DFT results

At the HSE06 level, O$_4$SbTa [Pna2$_1$, no. 33] shows a calculated band gap of 4.2 eV. In experiments on it, the band gap is 3.7 eV (powder, diffuse reflectance). At the r2SCAN level, MnNaO$_4$ [I4$_1$/a, no. 88] shows a formation energy of -1.5 eV/atom. According to r2SCAN, LiHoAl2 [Fm-3m] has a formation energy of -0.2 eV/atom. At the PBEsol level, CsCl-type AlPd shows a density of 7.87 g/cm³ and a states at Fermi level of 0.31 per eV per atom. In experiments on it, the density is 7.812 g/cm³ (cubic, phase stable above 1128 K, X-ray).